First-principles data

MgHg4SeTe4 (space group Imm2) (at 1 GPa) was studied in r²SCAN, where its lattice constant a equals 4.557 Å, its lattice constant b equals 4.561 Å, its lattice constant c equals 31.67 Å, its density equals 7.143 g/cm³, its mean distance to the nearest neighbour equals 2.753 Å and its shortest distance from Hg to its first shell of neighbours equals 2.713 Å.

Within AM05, S5Ta2 (space group No. 15) is found to have a hole mass (harmonic mean over directions) of 0.404 m_e.

ordered AlP0.4Sb0.6 (space group No. 119) was studied in GGA-PBEsol, where its elastic constant C13 equals 48.48 GPa, its elastic constant C33 equals 93.78 GPa, its elastic constant C44 equals 42.33 GPa, its Poisson's ratio (Hill average) equals 0.276, its Vickers hardness (empirical estimate) equals 5.114 GPa and its longitudinal speed of sound in a polycrystal equals 5.454 km/s.

copper aluminum ditelluride (space group No. 122) ((100) biaxial strain, ε∥ = +3%, ε⊥ = 0) was studied in HSE06, where its mean distance to the nearest neighbour equals 2.669 Å, its shortest distance from Te to its first shell of neighbours equals 2.666 Å and its longest distance from Te to its first shell of neighbours equals 2.677 Å.

Within r²SCAN, Ag2BaPt3 (space group No. 191) (lattice fixed to that of BaPt3Cu2) (remark: without LO-TO splitting) is found to have a highest zone-center phonon frequency of 301 cm-1.

Within r²SCAN+SOC, ordered CdSe0.5Te0.5 (space group No. 156) is found to have a formation energy of -0.6 eV/atom.

Within r²SCAN, Pb5CdS5Se (space group P3m1) (+1% uniaxial strain along [0001]) is found to have a volume of 26 Å³/atom.

Al2Se2S (space group Cm) was studied in MACE-MPA-0+D3(BJ) (machine-learned potential), where its formation energy equals -0.9 eV/atom.

Within SG4, ordered Mg0.75Hg0.25S0.25Se0.75 (space group No. 38) is found to have a volume of 26 Å³/atom.

Within r²SCAN, InY2 (space group No. 194) is found to have a volume of 28 Å³/atom. When it is measured, the volume is 28.26 Å³/atom (diffraction).

Cu3Te2 (space group No. 155) was studied in PET-OMat-S (machine-learned potential), where its volume equals 20 Å³/atom.

Within AM05, MoO2V (space group No. 166) is found to have a volume of 10 Å³/atom.

Within GGA-PBEsol, Mo3WO12 (space group P1) (+3% biaxial strain in the (001) plane, other dimensions held) is found to have a static dielectric constant of 15.

Within HSE06, kesterite copper zinc germanium sulfide (space group No. 82) (under biaxial strain of -1.5% in the (110) plane) is found to have a lattice constant c of 10.40 Å, a density of 4.396 g/cm³, a mean distance to the nearest neighbour of 2.261 Å, a shortest distance from Zn to its first shell of neighbours of 2.324 Å, a longest distance from Zn to its first shell of neighbours of 2.330 Å and a strain normal to the (110) plane of 1.157 %. As measured, unstrained Cu2ZnGeS4 (I-4) has a = 5.342, c = 10.51 Å (X-ray diffraction). As measured, unstrained Cu2ZnGeS4 (orthorhombic wurtz-stannite, Pmn21) has a density of 4.35 g/cm³ (calculated from X-ray cell).

zinc-blende ZnSe was studied in r²SCAN, where its volume equals 23 Å³/atom. When it is measured, the volume is 22.76 Å³/atom (diffraction).

Within AM05, Mg3OsSc2 (space group No. 123) is found to have a volume of 21 Å³/atom.

Sc4IrAu (space group P4/mmm) was studied in GGA-PBEsol, where its formation energy equals -0.6 eV/atom.

Within optB88-vdW, Co2Ni2GeSi (space group P4mm) is found to have a net magnetic moment of 0.1 μB/atom.

Within HSE06, ordered CdIn0.5Ga1.5O4 (space group No. 166) is found to have a calculated band gap of 3.0 eV.

Within LDA, beta-GaSe (space group P63/mmc) (started as P63/mmc) (remark: doubtful: it includes the strain energy of another functional's geometry) is found to have a formation energy of -0.6 eV/atom. When GaSe (phase not stated) is measured, the formation enthalpy is -145 kJ/mol (single crystal, 298.15 K, combustion and synthesis calorimetry).

Within r²SCAN, Au2MgO2Se2Sr2 (space group No. 139) is found to have a mean electron effective mass of 0.15 m_e.

Within LDA, ScIn2AlN4 (space group R3m) (remark: doubtful) is found to have a hole mass (harmonic mean over directions) of 0.714 m_e.

MoSi4Ti2Zr (space group No. 6) was studied in PET-OMAD-S (machine-learned potential), where its shear modulus (Hill average) equals 106.3 GPa, its Young's modulus (Hill average) equals 260.3 GPa, its Poisson's ratio (Hill average) equals 0.224, its longitudinal speed of sound in a polycrystal equals 7.394 km/s, its transverse speed of sound in a polycrystal equals 4.410 km/s and its elastic Debye temperature equals 589.2 K.

Pb2S2Se2Ti (space group No. 42) was studied in HISS, where its calculated smallest direct gap equals 2.276 eV and its hole mass (harmonic mean over directions) equals 0.323 m_e.